First-principles data

According to HSE06+D3, As₂Se₃ (C2/m) (at 1.5 GPa) has a V/N of 23 Å^3/atom. As measured, As2Se3 (C2/m) at ambient pressure has a volume of 23.13 Å³/atom (diffraction).
At the r2SCAN meta-GGA level, the titanium niobium silicide TiNb₅Si₃ (R3) shows a V/N of 18 Å^3/atom.
According to HSE06 hybrid DFT, the Y-Co-Ga compound YCoGa₅ (P4/mmm) has a V/N of 17 Å^3/atom.
At the r2SCAN meta-GGA level, the Ru-In compound RuIn₃ (P4₂/mnm) shows a V/N of 23 Å^3/atom.
At the PET-OMat-S (machine-learned potential) level, Ga₅P₃As₂ (C2) shows a V/N of 22 Å^3/atom.
At the GGA-PBEsol level, SnSb₂O₆ (C2/c) shows a V/N of 13 Å^3/atom.
At the GGA-PBEsol level, Mn2Co3Zn (P-3m1) shows a V/N of 11 Å^3/atom.
According to MS2, TaNbWMo (F-43m) (+0.75% uniaxial strain along [001]) has a V/N of 17 Å^3/atom.
According to r2SCAN meta-GGA, Y3AlTe6 (R-3) has a V/N of 33 Å^3/atom.
At the r2SCAN meta-GGA level, Ca2Ag2Ni7Au (Pm) shows a V/N of 15 Å^3/atom.
At the rigid-ion Morse (force field) level, the nickel titanium oxide NiTiO₃ (Pnma) shows a V/N of 10 Å^3/atom. When NiTiO3 (R-3) is measured, the volume is 10.11 Å³/atom (diffraction).
According to HSE06 hybrid DFT, SiGe₄C₃ (I4̄2m) (+4.5% biaxial strain in the (100) plane) has a V/N of 15 Å^3/atom.